At the GGA-PBEsol level, chalcopyrite zinc germanium arsenide (space group I-42d) (ε_biax = +3.6% in the (001) plane) shows a lowest optical phonon at the zone centre (negative if imaginary) of 67.51 cm⁻¹.

At the Stillinger-Weber (force field) level, HgZn3Se2Te2 (space group P3m1) (uniaxial [11-20] strain of +3%) shows a lowest optical phonon at the zone centre (negative if imaginary) of 34.61 cm⁻¹.

At the r²SCAN level, Ba3SrSi2S8 (space group C2) shows a mean electron mass of 0.95 m_e.

At the LDA level, CdGa2O4 (cadmium gallate) (space group P-42m) shows a calculated band gap of 1.39 eV. As measured, CdGa2O4 (Fd-3m) has a band gap of 3.5 eV (powder, diffuse reflectance).